Computed values

diiron nickel tetraoxide (NiFe2O4) (space group P-1) by r2SCAN+U → ΔEf -1.56 eV per atom; vs observed: NiFe2O4 (trevorite, Fd-3m): formation enthalpy -258.1 kcal/mol
Cl2H2Si (space group Cmc2_1) by r2SCAN+D4 → calculated bandgap 6.08 eV
BaSn2 (space group P-3m1) by r²SCAN → shear modulus G 22 GPa, tensile modulus 55 GPa
CsF6Fe2 (space group Imma) by r2SCAN+rVV10 → ΔEf -2.75 eV per atom
CuPd2Sn (space group P4/mmm) by r²SCAN → shear modulus G 49 GPa, tensile modulus 134 GPa
Ca3EuN2H2 (space group C2/m) by r2SCAN+U → energy of the trivalent state relative to the divalent state 0.51 eV per ion, volume reduction of the trivalent state relative to the divalent state 4.4 %
BaBr2F2Sr (space group P4mm) by r²SCAN → net magnetization 0.00 μB/atom
Pa4S5V (space group R-3m) by r²SCAN → bulk modulus 114 GPa
Li2AuBi (space group Cmcm) by r²SCAN → bulk modulus 33 GPa
CaAuZn (space group Pnma) by r²SCAN → net magnetization 0.00 μB/atom
NaNbTe2 (space group P6_3/mmc) by r²SCAN → ΔEf -0.76 eV per atom
Ni2CrO5 (space group I41/amd) by r2SCAN+U+rVV10 → calculated Eg (direct) 0.73 eV
CsMnI3 (space group P63/mmc) by GGA-PBE → highest magnetic moment on any atom 4.40 Bohr magnetons, saturation magnetization 0.00 T, energy of the lowest non-ferromagnetic order relative to the ferromagnetic state -46 meV per magnetic atom; vs observed: ordered moment 3.7 μB (powder, for Mn, neutron diffraction)
AsRuV (space group Pnma), double counting: fixed, kelvin: 600 by PBEsol+DMFT at 600 K with a fixed double counting → DMFT magnetic-ion character of the band-edge states (lesser of the two edge values, 0 if there is no gap or a broad band defines it) 0.0 %
potassium bismuth disulfide (KBiS2) (space group R-3m) by r²SCAN → V/N 27.3 Å³/atom; vs observed: volume 27.18 Å³/atom (293 K, diffraction)
potassium monofluorocarbonate (KCO2F) (space group P2_1/m) by PBE0 → calculated bandgap 7.77 eV
C2HoMn (space group Amm2) by r²SCAN (remark: 4f moments left out) → highest magnetic moment on any atom 2.48 Bohr magnetons, saturation magnetization 0.58 T, abs((N_↑ − N_↓)/(N_↑ + N_↓)) at EF 25 %, energy of the lowest non-ferromagnetic order relative to the ferromagnetic state 21 meV per magnetic atom
Ba2BeLi2O14Si5 (space group C2) by HSE → calculated bandgap 6.73 eV
Cl3Co8O17P4 (space group P1) by r2SCAN+U → V/N 12.7 Å³/atom
BaCuFeS3 (space group C2/m) by r²SCAN → ΔEf -1.19 eV per atom
Bi2CTi2 (space group P6_3/mmc) by r²SCAN → net magnetization 0.00 μB/atom
pyrite-type palladium diarsenide by GGA-PBE → net magnetization 0.00 μB/atom
Hg2NiWO6 (space group R3) by r2SCAN+U (remark: the magnetic order is undecided) → highest magnetic moment on any atom 1.67 Bohr magnetons, saturation magnetization 0.08 T, energy of the lowest non-ferromagnetic order relative to the ferromagnetic state 1 meV per magnetic atom
strontium metasilicate (SrSiO3) (space group Pnma) by r²SCAN → V/N 14.5 Å³/atom; vs observed: SrSiO3 (C2/c): volume 14.92 Å³/atom (293 K, diffraction)